DFT results

[DFT (r2SCAN)] CaWF6 (Fm-3m), (0 0 1) surface plane, 12.6 Å film: electron work function = 3.48 eV
[BLYP] LaZn2GaGe (Imm2), (1 0 0) surface plane, 8.5 Å film: calculated bandgap energy = 0.00 eV
[DFT (r2SCAN)] CuAlBr4 (P-42c), Ge substituting for Al, 1 in 4: calculated width of the largest electronic gap close to EF = 2.356 eV, calculated energy separation between the highest filled and lowest empty states = 0.000 eV; vs observed: undoped CuAlBr4 (P-42c): optical gap = 4.39 eV (powder, diffuse reflectance onset)
[DFT (r2SCAN)] ScCrO4 (Cmcm), Mo atom occupying a Cr lattice site, 1 in 6 (remark: doubtful): substitution energy E_sub = -1.06 eV
[DFT (r2SCAN)] Sn5Se5S (C2/m): E_f = -0.38 eV/atom
[HISS] MnNi3Ga, (110)-cut slab, about 8 Å thick (on the ordered crystal's own axes), with Pt for the outermost Ni: calculated bandgap energy = 0.00 eV
[PET-OMat-S (machine-learned potential)] YSc4AlN6 (Pmm2), neutral N vacancy (site 2 of 6), 48-atom cell, from the pure elements: E_f = 2.64 eV
[DFT-PBEsol] β-Lu2Si2O7, Ag atom occupying a Si lattice site, 1 in 6: total spin magnetic moment of the cell = 1 μB, largest local magnetic moment (spin contribution) = 0.385 μB
[DFT (LDA)] Y4Ga2O (I4/mmm), (1 0 0) surface plane, 4.5 Å film: calculated bandgap energy = 0.00 eV
[DFT (LDA)] Pb4STe2Se (I4/mmm) (remark: doubtful: it includes the strain energy of another functional's geometry): Pb4STe3–Pb4SSe3 mixing energy (P4/mmm endmembers as reference) = 11.62 meV/atom
[DFT (r2SCAN)] HfGeO4 (P4/nbm), (100) surface, 5.1 Å film: VBM depth below vacuum = 7.68 eV
[PET-MAD-S 1.6 (machine-learned potential)] Ag3Cu2 (P4mm): lowest zone-center optical phonon frequency (negative if imaginary) = 41.43 1/cm
[DFT (r2SCAN)] RuZn2Si (P63/mmc), (10-10) surface plane, 6.9 Å film (remark: doubtful): mean density of states in a window of roughly ±0.2 eV centred on EF = 0.436 states/eV per atom
[DFT-PBEsol] BaAs (P-1): calculated bandgap energy = 0.00 eV
[DFT (LDA)] Zr2MoGe2 (P4/mbm), (1 0 0) surface plane, 10.2 Å film (remark: doubtful: it includes the strain energy of another functional's geometry): γ_surf = 2.61 J m⁻²
[hybrid DFT (HSE06)] CaNiIn4 (Cmcm), (1 1 0) surface plane, 12.7 Å film: mean density of states in a window of roughly ±0.2 eV centred on EF = 0.375 states/eV per atom